1. PbMgS2 (space group R-3m): r2SCAN0 calculated smallest direct gap 2.919 eV
2. GaAl2In3P3As3 (space group Cm, #8), uniaxial ε_[001] = -3%, ε_⊥ = 0: HSE06@PBE calculated smallest direct gap 1.913 eV
3. SnGeS2 (space group Pmn2_1, #31): GW (G₀W₀@PBE) calculated smallest direct gap 1.482 eV
4. anatase TiO2 (space group I4_1/amd, #141), +1% (001) biaxial strain: DFT (PBE) calculated smallest direct gap 2.333 eV; vs observed: unstrained TiO2 (anatase, I41/amd): smallest direct gap 3.98 eV (experiment quoted from earlier work)
5. ZrHfC2O8 (space group I-4m2, #119): HSE06@PBE calculated smallest direct gap 6.928 eV
6. diamond (C), ε_[001] = +3%, uniaxial: GW (G₀W₀@PBE) calculated smallest direct gap 7.023 eV; vs observed: unstrained C (diamond, Fd-3m): smallest direct gap 7.4 eV (298 K)
7. 1T-SnSe2 (space group P-3m1): DFT (PBE) calculated smallest direct gap 0.820 eV; vs observed: smallest direct gap 1.62 eV (optical measurement)
8. NaNbO3 (space group Amm2): GW (G₀W₀@PBEsol) calculated smallest direct gap 4.588 eV; vs observed: NaNbO3 (Pbcm): smallest direct gap 4.45 eV (295 K, spectroscopic ellipsometry)
9. ZnBaF4 (space group R-3m, #166): r2SCAN0 calculated smallest direct gap 7.766 eV
10. GaP (space group R-3m, #166): HSE06@PBE calculated smallest direct gap 1.864 eV; vs observed: GaP (F-43m): smallest direct gap 2.9 eV (300 K)
11. Ga2Se3 (space group P6_122, #178), at 3 GPa: HSE06@PBE calculated smallest direct gap 2.189 eV; vs observed: Ga2Se3 (α, sphalerite, F-43m) at ambient pressure: smallest direct gap 2.1 eV
12. Au3KS2 (space group C2/m, #12), uniaxial ε_[001] = +2.25%, ε_⊥ = 0: PBE0@PBE calculated smallest direct gap 2.885 eV